Calculated properties

tetragonal YNpH4 [P4/mmm]
functional: MACE-MPA-0 (machine-learned potential)
shear modulus (VRH average): 42.05 GPa
Young's modulus E in the Hill approximation: 107.2 GPa
excess enthalpy over a mechanical mixture of Fm-3m NpH2 and Fm-3m YH2: 10.61 meV per atom
Voigt-Reuss-Hill Poisson ratio ν_VRH: 0.274
isotropic aggregate V_P: 4.223 km/s
aggregate shear-wave velocity V_S: 2.357 km/s

(001)-oriented tetragonal Co2Cu2Al surface [I4/mmm], slab thickness = 7.1 Å
functional: LDA
mean density of states in a window of roughly ±0.2 eV centred on E_F: 1.233 states/eV per atom
spin polarization around the Fermi energy: -66.90 %
largest on-site spin moment: 0.651 Bohr magnetons
MAE per atom (> 0 for easy axis): -0.109 meV per atom
MCA energy per film area (positive: easy axis, negative: easy plane): -1.141 mJ/m²
μ_orb of the most magnetic element: 0.029 Bohr magnetons

cubic Zr3Sn [Pm-3m]
functional: PET-MAD-S 1.6 (machine-learned potential)
average volume per atom: 22.0 Å³/atom
lab value: Zr3Sn (Pm-3n): volume = 22.31 Å³/atom (diffraction)

(100)-oriented monoclinic V2O3 surface [C2/m], slab thickness = 9.9 Å
functional: LDA
work function: 5.22 eV
lab value: V2O3 (R-3c): work function = 4.9 eV (photoemission spectroscopy)

hexagonal Fe3Pt [P6_3/mmc]
functional: PBEsol
lowest zone-center optical phonon frequency (negative if imaginary): 45.11 cm-1

Cu6TaNbSe8 [F-43m], As substituting for Se (next to 3 Cu and 1 Nb), 3.12% As
functional: r2SCAN
lattice parameter a: 11.33 angstrom
mean dopant-site bond length (CN = 4): 2.425 angstrom
change in cell volume per atom: 0.059 %

(100)-oriented tetragonal Mg4MnSTe4 surface [I-4], slab thickness = 14.7 Å
functional: HSE06
magnetic moment per atom: 0.50 Bohr magnetons per atom

(010)-oriented monoclinic NiCu5Al4 surface [Cm], slab thickness = 4.1 Å
functional: WC
work function: 4.47 eV

YScTaNbO8 [P2]
functional: B3LYP
calculated bandgap: 5.53 eV

monoclinic CaMoSiO5 [C2/c]
functional: PBEsol
remark: doubtful: the moment doesn't fit the electron count, so bands are partly filled on this k-mesh
largest on-site spin moment: 0.934 Bohr magnetons

Ta3W13 [Amm2], neutral W vacancy (site 1 of 7), 32-atom cell, Ta-rich
functional: HSE06
remark: doubtful: it includes the strain energy of another functional's geometry
ΔE_f: 4.55 eV

trigonal Y9In3N2 [P-3m1], Sn on the In site (SnIn) (site 2 of 2), 1-in-6 replacement
functional: PBEsol
mean density of states in a window of roughly ±0.4 eV centred on E_F: 0.697 states/eV per atom